orthorhombic magnesium tetraboride [No. 62] by HSEsol → heat of formation -0.2 eV atom⁻¹; vs experiment: formation enthalpy -73.67 kJ/mol (calorimetry)
calcite-type cobalt carbonate by RPBE → heat of formation -1.0 eV atom⁻¹; vs experiment: formation enthalpy -716 kJ/mol (hexagonal)
B20 GeRu [No. 198] by PET-MAD (a learned potential that was trained on r2SCAN), at its own relaxed structure and not DFT's → heat of formation -0.3 eV atom⁻¹
rock-salt RbCl [Fm-3m] by RPBE → heat of formation -1.9 eV atom⁻¹; vs experiment: formation enthalpy -430.5 kJ/mol (298 K)
orthorhombic tetrapotassium hexaniobate [No. 33] by PBEsol → heat of formation -2.6 eV atom⁻¹
orthorhombic germanium disulfide [No. 43] by RPBE (remark: it relaxed far from the starting structure) → heat of formation -0.3 eV atom⁻¹; vs experiment: GeS2 (phase not stated): formation enthalpy -125.4 kJ/mol (298 K)
O'3-sodium nickel oxide [No. 12] by PBE → heat of formation -1.1 eV atom⁻¹
cubic trinickel tetrasulfide [No. 227] by RPBE → heat of formation -0.3 eV atom⁻¹; vs experiment: formation enthalpy -301.2 kJ/mol (298 K)
matlockite-type lead fluorobromide by RPBE (remark: it relaxed far from the starting structure) → heat of formation -1.6 eV atom⁻¹
orthorhombic potassium triniobate [No. 63] by vdW-DF3-opt2 → heat of formation -2.8 eV atom⁻¹
orthorhombic palladium diselenide by OFR2 → heat of formation -0.3 eV atom⁻¹
B20 MnSi [P213] by r2SCAN+D4 → heat of formation -0.4 eV atom⁻¹; vs experiment: formation enthalpy -14.48 kcal/mol (298 K)
monoclinic H2Mg7O16Si4 [No. 5] by PBE → heat of formation -2.6 eV atom⁻¹
cubic Bi4Ce3Pd3 [No. 220] by BLYP → heat of formation -0.8 eV atom⁻¹
tetragonal barium gadolinium niobate [No. 87] by r2SCAN+D4 → heat of formation -3.4 eV atom⁻¹
monoclinic tantalum tetrachloride [No. 12] by vdW-DF2 → heat of formation -1.6 eV atom⁻¹; vs experiment: formation enthalpy -705 kJ/mol, or -1.461 eV/atom (monoclinic, 298 K)
FeB-type titanium monoboride by revPBE → heat of formation -0.8 eV atom⁻¹; vs experiment: formation enthalpy -160 kJ/mol (298 K)
tetragonal In3Ru [No. 136] by vdW-DF2 → heat of formation -0.1 eV atom⁻¹
cubic perovskite thallium manganese chloride by PBEsol → heat of formation -1.0 eV atom⁻¹
rhombohedral manganese phosphorus triselenide [No. 148] by optB86b-vdW → heat of formation -0.2 eV atom⁻¹
hexagonal Sn3Zr5 [No. 193] by r2SCANh → heat of formation -0.7 eV atom⁻¹; vs experiment: formation enthalpy -570 kJ/mol, or -0.738 eV per atom
rock salt chromium nitride by optB88-vdW → heat of formation -0.7 eV atom⁻¹; vs experiment: formation enthalpy -0.6379 eV/atom (298 K)
ZrW2O8 [P213] by HSE06+D3 (remark: D3 may have made this false) → heat of formation -2.4 eV atom⁻¹
tetragonal triuranium silicide by HSEsol → heat of formation -0.3 eV atom⁻¹; vs experiment: formation enthalpy -100 kJ/mol (fluorine bomb calorimetry)